First-principles data

r²SCAN+U gives rhombohedral perovskite LaCoO3 an energy of formation of -2.55 eV per atom. When it is measured, the formation enthalpy is -2.554 eV/atom (powder, 298.15 K, acid solution calorimetry).

r2SCAN gives 3R-MoSeS a refractive indices for light polarised (across c) of 3.955 and a refractive indices for light polarised (along c) of 2.551.

r²SCAN with spin–orbit coupling gives p-type conduction in Rb2Pd(NO2)2Cl2 (space group Cmce) a Seebeck coefficient at 300 K (doping 1e+18 per cm³) of 708 μV/K, a Seebeck coefficient at 300 K (doping 1e+19 per cm³) of 510 μV/K, a Seebeck coefficient at 300 K (doping 1e+20 per cm³) of 311 μV/K and a Seebeck coefficient at 300 K (doping 1e+21 per cm³) of 111 μV/K.

PBEsol gives MnFe7 (space group Im-3m) a transport electron phonon coupling (carriers by spin, minority) of 0.30.

r²SCAN and r²SCAN+rVV10 gives ScSiTe3 (space group P-31m) a highest polar longitudinal frequency of 369 cm-1.

r²SCAN with spin–orbit coupling predicts that YScN2 (space group P4/mmm) (remark: The undoped crystal's own electrons and holes change the coefficient by 10 μV/K or more up to 10¹⁹ per cm³ at 600 K and up to 10¹⁹ at 900 K, and the second set's often at heavier doping and lower temperature too. Those values, of which some even have their sign reversed, hang on the gap, and on giving electrons and holes the same relaxation time. r2SCAN usually makes a gap too narrow. HSE06 gives these bands a gap of 0.97 eV) has a undoped Seebeck coefficient (300 K) of -304 μV/K, a undoped Seebeck coefficient (600 K) of -166 μV/K and a undoped Seebeck coefficient (900 K) of -115 μV/K.

r2SCAN gives IrGe (space group Pnma) a resistivity rise at 300 K of 0.35 % per K, a resistivity at 77 K of 6.9 μΩ cm, a resistivity of 8nm wire along best of three axes at 300 K of 27 μΩ cm, a current weighted mean free path at 300 K of 3.6 nm, a Drude lifetime at 300 K of 5.5 fs and an electronic thermal conductivity by Wiedemann Franz at 300 K of 21 W/(m K).

r²SCAN+U+rVV10 predicts that jokokuite (MnSO4·5H2O) has a calculated band gap of 3.89 eV.

r²SCAN+rVV10 gives InNbO3 (space group R-3) (remark: without LO-TO splitting) a top optical phonon of 755 cm⁻¹.

r²SCAN with spin–orbit coupling gives p-type conduction in BaSrTe2 (space group R-3m) a Seebeck coefficient at 300 K (doping 1e+18 per cm³) of 471 μV/K, a Seebeck coefficient at 300 K (doping 1e+19 per cm³) of 277 μV/K, a Seebeck coefficient at 300 K (doping 1e+20 per cm³) of 111 μV/K and a Seebeck coefficient at 300 K (doping 1e+21 per cm³) of 34 μV/K.

PBEsol on HSE06 bands gives CB electrons in beta-InSe a density of states mass of all valleys at 300 K of 0.13 m_e, an effective density of states at 300 K of 0.12 ×10¹⁹ per cm³, a modelled Seebeck coefficient at 1e18 per cm3 at 300 K of -220 μV/K, a modelled highest power factor at 300 K of 8.5 μW/(cm K²), an electronic permittivity of 6.80 and a static permittivity of 9.3.

r2SCAN predicts that HfNiGe (space group F-43m) (remark: signs depend on the cell's orientation) has a piezoelectric strain coefficient (d14) of 5.5 pC/N.